Simulation summary

At the revPBE0 level, Al2PSb (P3m1) (+3% uniaxial strain along [11-20]) shows a calculated electronic band gap of 1.41 eV.

At the DFT (LDA) level, GaAl2N3 (P-3m1) (-1% uniaxial strain along [11-20]) shows a calculated electronic band gap of 2.89 eV. In experiments on GaAl2N3 (alloy, P63mc), the band gap is 4.87 eV (film, optical transmittance and reflectance).

At the hybrid DFT (HSE06) level, MgZrCo4 (F-43m, No. 216) shows a calculated electronic band gap of 0.00 eV.

According to hybrid DFT (HSE06), CuIn3P2Se2 (P-4m2) has a calculated electronic band gap of 0.87 eV.